crystal, symmetry, case, functional, remark, result, measured
OCl2, I41/amd, -, DFT-LDA, -, computed band gap 0.46 eV, -
ZnHg2S3, Cc, -, DFT (PBEsol), -, elastic Debye temperature 207.0 K, -
LaSH, P63/mmc, -, HSE06 hybrid DFT, -, computed band gap 3.13 eV, -
Fr2CsCuF6, Fm-3m, on the lattice of Fr2CsAgF6, r2SCAN meta-GGA, -, mean distance to the nearest neighbour 2.326 Å; mean distance from the Cu site to its 6 nearest neighbours 1.918 Å, -
RbHS, I4mm, -, HSE06 hybrid DFT, -, volume 29.9 Å³ per atom, -
Zn4TeSeCl4, C2/m, -, r2SCAN+D3(BJ), "doubtful: the cells may differ in a second way, such as a distortion that only some of them made, so their differences needn't come from the stated change", highest zone-centre vibration of the computed cell 281.0 cm⁻¹, -
ordered Ge0.25Si0.75, P-4m2, +1.6% axial strain in the [100] direction, TASK, -, computed band gap 0.79 eV, -
ReMo2S4SeTe, Cm, -, DFT-LDA, doubtful: it includes the strain energy of another functional's geometry, energy of mixing from Mo3S4SeTe and Re3S4SeTe in the Cm structure 22.33 meV/atom, -
Ca2AgZn, P4/mmm, -, HSE06 hybrid DFT, -, lowest optical phonon at the zone centre (negative if imaginary) 40.48 cm⁻¹, -
ordered Hg0.4Cd0.6S0.4Te0.6, Imm2, -, HSE06 hybrid DFT, -, computed smallest direct gap 0.613 eV; hole mass (harmonic mean over directions) 0.184 m_e, -
Cd3PbS3Te, P3m1, -, DFT (PBEsol), -, hole mass (harmonic mean over directions) 0.322 m_e, -
AlTaO4, P2/c, -, MS0, -, computed band gap 4.08 eV, -
EuIr3B2, P6/mmm, -, r2SCAN meta-GGA, -, net moment 1.13 μB per atom, -
CoBi2O6, P-31m, -, HSE06 hybrid DFT, -, volume 12.7 Å³ per atom, -
Ba2SrPbSe4, P2/m, "+2.25% biaxial strain in the (001) plane, other dimensions held", B3PW91, -, computed band gap 3.27 eV, -
K2LiAs, R3m, -, HSEsol, -, computed smallest direct gap 0.864 eV, -
Mg3Hf3Cu3Zn2In, Imm2, -, AM05, doubtful: it includes the strain energy of another functional's geometry, energy of mixing from MgHfCuZn and MgHfCuIn in the F-43m structure -0.643 meV/atom, -
Ba2LaRuO6, P-1, pressurized to 4 GPa, r2SCAN+D3(BJ)-ATM, not the ground state, volume 15.2 Å³ per atom, Ba2LaRuO6 (P-1) at ambient pressure: volume 15.59 Å³/atom (diffraction)
KAgC2, P4/mmm, -2.25% (110) biaxial strain, HSE06 hybrid DFT, without LO-TO splitting, top optical phonon 2113 cm⁻¹, unstrained KAgC2 (P4/mmm): highest zone-centre phonon 1963 cm⁻¹ (Raman)
ZrIrAuZn, I-4m2, -, HSE12s+SOC, -, computed band gap 0.00 eV, -
AlB3N4, Cm, "+1.6% uniaxial strain along [100], other dimensions held", HSE06+BSE, -, binding energy of the lowest direct exciton 0.397 eV; energy of the lowest bright exciton 4.018 eV; refractive index at 589 nm with excitons 2.270, -
Sc6Si2GeSe3, C2/m, -, SG4, -, energy of formation -1.24 eV per atom, -
ordered Zn0.2Cd0.8S0.2Se0.2Te0.6, Cm, -, DFT (PBEsol), -, volume 29.4 Å³ per atom, -
VCo, Pm-3m, -, DFT (PBEsol), -, volume 11.7 Å³ per atom, -